First-principles data

rhombohedral Ag₅Sn (R32, no. 155) | DFT (PBEsol) | lowest optical phonon at the zone centre (negative if imaginary): 69.94 cm⁻¹
tetragonal Zr₄Ta₄SiGe₃ (I4mm, no. 107) | DFT (PBEsol) | energy of formation: -0.71 eV per atom
rhombohedral LiIrS₂ (R3̄m, no. 166) | hybrid DFT (HSE06) | density: 6.830 g/cm³ | mean distance to the nearest neighbour: 2.457 Å | lattice constant a: 3.586 Å | lattice constant c: 17.25 Å | mean distance from the Li site to its 6 nearest neighbours: 2.672 Å
tetragonal HfCrN (P4/nmm, no. 129) | RPA@r²SCAN | energy of formation: -1.17 eV per atom
orthorhombic ScCoNi₂B₂ (Cccm, no. 66) | LDA (VWN) (remark: doubtful: it includes the strain energy of another functional's geometry) | energy of mixing from ScCo3B2 and ScNi3B2 in the P6/mmm structure: -19.45 meV/atom
Ba3NiO4 (R-3c) | MACE-MPA-0+D3(BJ) (machine-learned potential) | volume: 18.8 Å³ per atom
tetragonal BaSrCu (I4mm, no. 107) | PET-MAD-S 1.6 (machine-learned potential) (remark: without LO-TO splitting) | top optical phonon: 111 cm⁻¹
hexagonal MgAu₅ (P6̄2m, no. 189) | DFT (r2SCAN) | lowest optical phonon at the zone centre (negative if imaginary): 50.00 cm⁻¹
tetragonal BaCa₂Al (P4/mmm, no. 123) | DFT (PBEsol) | energy of formation: -0.06 eV per atom
cubic TiPH (F4̄3m, no. 216) | HSE12 (remark: without LO-TO splitting) | top optical phonon: 429 cm⁻¹
hexagonal Ni₃Ge (P6₃/mmc, no. 194), +1.2% strain applied along the [11̄00] axis | DFT (PBEsol) | density of states within about 0.2 eV of the Fermi level: 0.671 states/eV per atom | energy relative to the unstrained cell: 1.149 meV/atom | uniaxial stress, positive in tension: 2.845 GPa
Mg2CaBN3 (P63/mmc), -1.5% biaxial strain in the (0001) plane, other dimensions held | DFT (PBEsol) | lowest optical phonon at the zone centre (negative if imaginary): 43.26 cm⁻¹
cubic CaYIr₄ (F4̄3m, no. 216) | hybrid DFT (HSE06) | bulk modulus: 201 GPa
orthorhombic La₂OS₂ (Ibam, no. 72) | hybrid DFT (HSE06) | calculated smallest direct gap: 2.172 eV
orthorhombic Ti₂RuSi₂ (Immm, no. 71), (001) biaxial strain, ε = +0.8% | PET-OMat-S (machine-learned potential) | lowest optical phonon at the zone centre (negative if imaginary): 137.6 cm⁻¹
trigonal Nb₃Co₂Cu (P3̄m1, no. 164), +1% strain applied along the [112̄0] axis | DFT (PBEsol) | calculated band gap: 0.00 eV
monoclinic Ir₄Ga₄AlB (C2/m, no. 12) | DFT (r2SCAN) | energy of formation: -0.44 eV per atom
hexagonal Hf₂N₂Se (P6₃/mmc, no. 194) | DFT (r2SCAN) | lowest optical phonon at the zone centre (negative if imaginary): 51.52 cm⁻¹
trigonal CaSnTeO₆ (P312, no. 149) | DFT (r2SCAN) | mean electron mass: 0.43 electron masses
Zn3Se2Te (I-4m2) | vdW-DF-C09 | hole mass (harmonic mean over directions): 0.205 m_e
Sr4Sb2O (I4mm) | DFT (PBEsol) | volume: 29.7 Å³ per atom
NiSi2 (Fm-3m) | DFT (r2SCAN) | resistivity at 300 K: 11.5 μΩ cm [measured: resistivity 50 μΩ cm]
In5PSb4 (Imm2) | DFT (PBEsol) | shear modulus (Hill average): 22.20 GPa | Young's modulus (Hill average): 57.37 GPa | Poisson's ratio (Hill average): 0.292 | Vickers hardness (empirical estimate): 3.352 GPa | longitudinal speed of sound in a polycrystal: 3.684 km/s | transverse speed of sound in a polycrystal: 1.997 km/s
rhombohedral CaMgSbCl (R3̄m, no. 166) | rVV10 | hole mass (harmonic mean over directions): 0.411 m_e | shear modulus (Hill average): 21.52 GPa | Young's modulus (Hill average): 54.98 GPa | elastic constant C11: 67.50 GPa | elastic constant C12: 30.65 GPa
monoclinic K₃RbAg₂Bi₂ (Pm, no. 6) | DFT (PBEsol) (remark: without LO-TO splitting) | top optical phonon: 170 cm⁻¹
lonsdaleite Ge | BEEF-vdW (remark: without LO-TO splitting) | top optical phonon: 277 cm⁻¹ [measured: highest zone-centre phonon 299 cm⁻¹ (4-layer polytype, powder, Raman)]
tetragonal ScTi₂InC (P4/mmm, no. 123) | hybrid DFT (HSE06) | volume: 16.1 Å³ per atom
tetragonal ordered CdS₀.₅Se₀.₅ (I4₁/amd, no. 141), at 2 GPa | r²SCAN+SOC | calculated band gap: 0.25 eV
tetragonal SrCo₂CuO₄ (P4/mmm, no. 123) | DFT (PBEsol) | density: 5.324 g/cm³ | mean distance to the nearest neighbour: 1.987 Å | lattice constant a: 5.362 Å | lattice constant c: 3.612 Å | mean distance from Cu to its 4 nearest neighbours: 1.917 Å | mean distance from Co to its 4 nearest neighbours: 1.896 Å
tetragonal Ti₃CuAl₂ (P4/mmm, no. 123) | HSE12 | lowest optical phonon at the zone centre (negative if imaginary): 115.6 cm⁻¹
tetragonal LaTiGaGe₂ (I4̄m2, no. 119) | DFT (r2SCAN) | Drude plasma energy (mean over directions): 1.974 eV | Drude plasma energy (in the basal plane): 1.965 eV | Drude plasma energy (along c): 1.992 eV | resistivity times mean free path, ρλ (mean over directions): 33.92 10⁻¹⁶ Ω m² | resistivity times mean free path, ρλ (in the basal plane): 33.53 10⁻¹⁶ Ω m² | resistivity times mean free path, ρλ (along c): 34.73 10⁻¹⁶ Ω m²
Cd2Zn2S3Te (R3m), -3% biaxial strain in the (0001) plane | DFT (r2SCAN) | energy relative to the unstrained cell: 14.70 meV/atom | mean in-plane stress, positive in tension: -3.303 GPa